First-principles data

Si3C (space group No. 115), under biaxial strain of +1.6% in the (001) plane
functional: PBEsol+D3(BJ)
D(E) averaged from about 0.2 eV below to about 0.2 eV above E_F: 0.132 states/eV per atom
free-carrier plasma energy averaged over all directions: 1.748 eV
ħω_p,ab: 1.902 eV
directionally averaged resistivity–mean free path product: 78.79 10⁻¹⁶ Ω m²
resistivity–mean free path product in the basal plane: 67.50 10⁻¹⁶ Ω m²
ρ × λ parallel to the c axis: 118.4 10⁻¹⁶ Ω m²

InGa4Sb5 (space group No. 160), (0001) plane strained biaxially by +2.4%, remaining dimensions unchanged
functional: DFT-HSE06
calculated minimum vertical band gap: 0.206 eV
elastic strain energy: 13.27 meV per atom
direction-averaged in-plane stress σ_ip (positive for tension): 2.721 GPa

L12 titanium trialuminide
functional: DFT-HSE06
remark: without LO-TO splitting
highest-frequency Γ mode without LO–TO splitting: 354 cm⁻¹

Ca3Fe2CuO6 (space group No. 12)
functional: DFT (LDA)
remark: doubtful: it includes the strain energy of another functional's geometry
energy relative to the composition-weighted average of CaCuO2 and CaFeO2 in their P4/mmm forms: 7.695 meV per atom

Ir2SbAsSe2 (space group No. 4), -2.25% strain applied along the [001] axis
functional: DFT-r2SCAN
lowest optical-branch frequency at the BZ center (negative for an imaginary mode): 109.1 cm⁻¹
average high-frequency dielectric constant: 15.66
isotropically averaged refractive index n(λ → ∞): 3.958

La4GaPS2 (space group No. 10)
functional: DFT-PBEsol
remark: without LO-TO splitting
highest-frequency Γ mode without LO–TO splitting: 260 cm⁻¹

La2PSb (space group No. 166)
functional: GAM
D(E) averaged from about 0.4 eV below to about 0.4 eV above E_F: 0.333 states/eV per atom

Zn2CdS2Se (space group No. 156)
functional: r2SCAN+SOC
ΔH_f: -0.6 eV atom⁻¹

monoclinic dicopper tin trisulfide
functional: DFT-r2SCAN
volume: 20 Å^3/atom
observed: volume 20.11 Å³/atom (diffraction)

Cs3NaS (space group No. 221)
functional: PET-MAD-S 1.6 (machine-learned potential)
lowest optical-branch frequency at the BZ center (negative for an imaginary mode): 16.30 cm⁻¹

NbOClBr2 (space group No. 5), -2.4% strain applied along the [100] axis
functional: B1WC
calculated minimum vertical band gap: 3.154 eV

SiSeS (space group I212121)
functional: LAK
remark: doubtful: it includes the strain energy of another functional's geometry
ΔH_f: -0.6 eV atom⁻¹

MgTaGe (space group No. 129)
functional: DFT-r2SCAN
bulk resistivity at room temperature: 23 micro-ohm cm

ThCdNAs (space group No. 166), -0.75% strain applied along the [11-20] axis
functional: revPBE0+SOC
calculated E_g: 1.6 eV

HfTi2Ru3Fe3Ge3 (space group No. 44)
functional: vdW-DF2
volume: 15 Å^3/atom

wurtzite BeO (space group P63mc), +2% biaxial strain in the (10-10) plane, other dimensions held
functional: r2SCAN+D3(BJ)
elastic strain energy: 8.646 meV per atom
direction-averaged in-plane stress σ_ip (positive for tension): 10.46 GPa

zinc chromate(VI) (ZnCrO4) (space group No. 13)
functional: mBJ
average electron effective mass: 1.68 m₀

K3InI4 (space group I4/mmm), +3% uniaxial strain along [100], other dimensions held
functional: DFT-PBEsol
average high-frequency dielectric constant: 3.889
isotropically averaged refractive index n(λ → ∞): 1.972

Ti2Ge (space group No. 140)
functional: r2SCAN+rVV10
volume: 16 Å^3/atom

molybdenum tetraphosphide (MoP4) (space group No. 12)
functional: DFT (LDA)
ΔH_f: -0.4 eV atom⁻¹

Y2ScInN4 (space group No. 65), at a pressure of 2 GPa
functional: DFT-PBEsol
remark: doubtful
average high-frequency dielectric constant: 10.14
isotropically averaged refractive index n(λ → ∞): 3.184

Cs2NaP (space group No. 194)
functional: rSCAN
directionally averaged hole effective mass (harmonic mean): 2.589 m₀

zinc-blende cadmium monosulfide, [001]–[110] shear strain: +4.5%
functional: DFT-PBEsol
remark: without LO-TO splitting
highest-frequency Γ mode without LO–TO splitting: 233 cm⁻¹
observed: CdS (F-43m): highest zone-centre phonon 246 cm⁻¹ (film, 4.1 nm, 100 K, in situ resonant Raman)

La2Sc2AlN5 (space group No. 160)
functional: DFT-PBEsol
lowest optical-branch frequency at the BZ center (negative for an imaginary mode): -202.8 cm⁻¹